Nd2Au2GaBi in P-6m2 | DFT-PBEsol | lattice constant a 4.702 Å | lattice constant c 7.526 Å | crystal density 11.07 g/cm3 | average nearest-neighbor distance 2.883 Å
Pd1 Pt3 Si4 in #6, -1% uniaxial strain along [100] | DFT-PBE | V/N 15.2 Å3/atom
La1 Mn1 Zn2 in #123, -3% uniaxial strain along [100], other dimensions held | DFT-PBE | average DOS within approximately ±0.2 eV of the Fermi level 0.751 states/eV per atom | electron spin polarization in an energy window around E_F -6.16 % | largest atomic spin magnetic moment 3.276 μB
rhombohedral GaLaO3 in #167, +2.4% biaxial strain in the (0001) plane | DFT-PBE | lattice constant a 5.729 Å | lattice constant c 13.27 Å | crystal density 6.781 g/cm3 | average nearest-neighbor distance 2.115 Å | smallest first-neighbour distance of lanthanum 2.439 Å | longest La bond length in the first coordination shell 2.439 Å [experiment: unstrained GaLaO3 (R-3c): a = 5.543, c = 13.433 Å (diffraction); unstrained GaLaO3 (perovskite, Pnma): density = 7.208 g/cm³ (from unit-cell volume)]